First-principles data

| Crystal | Symmetry | Case | Method | Remark | Result | experiment |
|---|---|---|---|---|---|---|
| monoclinic HfGeO$_{4}$(001) | No. 13 | 9.9 Å film | HSEsol | - | calculated band gap 4.29 eV | - |
| monoclinic Al$_{4}$GeO$_{8}$(001) | No. 12 | 15.2 Å film | HSE06@PBE | - | calculated band gap 3.64 eV | - |
| trigonal ordered Mg$_{0.75}$Zn$_{0.25}$O | No. 156 | - | MACE-MPA-0 (machine-learned potential) | - | volume 12.2 Å3/atom | - |
| cubic ZnTe | No. 216 | - | PBEsol | - | calculated band gap 1.24 eV | band gap 2.29 eV (298 K) |
| orthorhombic Sn$_{2}$CuPt(010) | No. 58 | 3.5 Å film | PBE | - | mean density of states in a window of roughly ±0.2 eV centred on E$_{F}$ 0.395 states/eV per atom | - |
| tetragonal Nb$_{3}$Sb | No. 131 | neutral Nb antisite on the Sb site ($\mathrm{Nb_{Sb}}$), under -2.4% of biaxial strain in the (001) plane, 32-atom cell, Nb-rich | PET-OMat-S (machine-learned potential) | - | formation energy E$_{f}$ 0.36 eV | - |
| B11 AgTi | - | - | LDA | - | formation energy from the elements -0.11 eV per atom | formation enthalpy -3.199 kJ/mol, or -0.01658 eV/atom (powder, direct synthesis calorimetry) |
| tetragonal Au$_{2}$Pd | No. 139 | - | PBE | - | formation energy from the elements -0.07 eV per atom | - |
| monoclinic ordered Ta$_{0.25}$Nb$_{0.75}$N | No. 5 | - | vdW-DF-cx | - | mean density of states in a window of roughly ±0.4 eV centred on E$_{F}$ 0.105 states/eV per atom | - |
| VMoN2 | P63/mmc | (10-10) surface, 12.1 Å film | LDA | - | calculated band gap 0.00 eV | - |
| thorite (ThSiO$_{4}$) | - | (110) facet, 10.1 Å film | PBEsol | - | electron affinity (EA) 2.82 eV | - |
| NbSiC2 | P3m1 | (11-20) surface, 9.7 Å film | SevenNet-l3i5 (machine-learned potential) | - | surface formation energy 1.54 J/m2 | - |
| rutile VO$_{2}$(100) | No. 136 | 11.4 Å film | PBEsol | doubtful | average nearest-neighbor distance 1.839 Å; film thickness t from the outermost nuclear positions 11.11 Å; min. internuclear distance 1.742 Å | - |
| trigonal Na$_{3}$S$_{2}$O | No. 143 | - | PBEsol0 | - | calculated band gap 3.01 eV | - |
| rhombohedral CuAl(11-20) | No. 166 | 4.2 Å film | LDA | doubtful: it includes the strain energy of another functional's geometry | surface formation energy 1.55 J/m2 | - |
| cubic W(111) | No. 229 | 4.6 Å film | revPBE | doubtful | mean density of states in a window of roughly ±0.2 eV centred on E$_{F}$ 0.602 states/eV per atom | - |